Simulation summary

Crystal	Space group	Case	Functional	Remark	Result	experiment
C2H6Cd	P21/c	-	HSE06+D3	-	calculated minimum direct energy gap 4.984 eV	-
LiLaTi₂O₆	R3, rhombohedral	-	hybrid DFT (HSE06)	-	calculated minimum direct energy gap 4.397 eV; hole effective mass m_h* harmonically averaged over directions 2.698 m0	-
RbAg2AuS2	C2/c	-	r²SCANh	-	calculated minimum direct energy gap 2.560 eV	-
AgAlPbTe₄	I4̄, tetragonal	-	hybrid DFT (HSE06)	doubtful	calculated minimum direct energy gap 0.739 eV	-
HfSi₂O₆	C222, orthorhombic	at a pressure of 10 GPa	DFT (r2SCAN)	-	calculated minimum direct energy gap 5.615 eV	-
thoreaulite (Ta₂SnO₆)	-	at a pressure of 5 GPa	hybrid DFT (HSE06)	-	calculated minimum direct energy gap 3.012 eV; hole effective mass m_h* harmonically averaged over directions 1.064 m0	-
Al2PSb	I-42d	-2.4% uniaxial strain along [100]	hybrid DFT (HSE06)	-	calculated minimum direct energy gap 1.870 eV; hole effective mass m_h* harmonically averaged over directions 0.303 m0; strain energy E_s 3.279 meV/atom; stress along the uniaxial loading direction (positive for tension) -1.731 GPa	-
CsBe₄As₃	P4/mmm, tetragonal	-	DFT-PBEsol	-	calculated minimum direct energy gap 0.632 eV	-
YAP (YAlO₃)	-	(100) plane strained biaxially by +2%	optB86b-vdW	-	calculated minimum direct energy gap 5.432 eV	-
Bi₂OS₂	P4/nmm, tetragonal	-	DD-r²SCANH	-	calculated minimum direct energy gap 1.315 eV	optical gap = 0.99 eV (from a Tauc plot that assumes a direct transition, at an unstated temperature, by diffuse reflectance, on a powder)
pyrite-type SiN₂	-	(001) plane strained biaxially by -1.2%	DD-PBE0	-	calculated minimum direct energy gap 7.564 eV	-
Li6H2ClF3	Cm	-	hybrid DFT (HSE06)	-	calculated minimum direct energy gap 5.596 eV; G_H 22.19 GPa; Hill-averaged Young's modulus 53.65 GPa; Hill-averaged Poisson ratio 0.209; polycrystalline longitudinal elastic wave velocity v_l 5.700 km/s; polycrystalline transverse sound velocity 3.458 km/s	-
Ba₂OTe	P4/nmm, tetragonal	(001) plane strained biaxially by -2%	hybrid DFT (HSE06)	-	calculated minimum direct energy gap 2.602 eV; median energy of optical transitions 6.542 eV; strain energy E_s 8.958 meV/atom; average in-plane normal stress (+ tensile, − compressive) -2.216 GPa	unstrained Ba2OTe (P4/nmm): optical gap = 3.0 eV (approximate value)
MgZn₃S₂Se₂	R3m, rhombohedral	-	PBE0	-	calculated minimum direct energy gap 3.461 eV	-
HfSnO4	I-4m2	-	DSH	-	calculated minimum direct energy gap 6.505 eV	-
ZrNb₃O₆	R3̄, rhombohedral	-	GW (G₀W₀@PBEsol)	-	calculated minimum direct energy gap 2.057 eV	-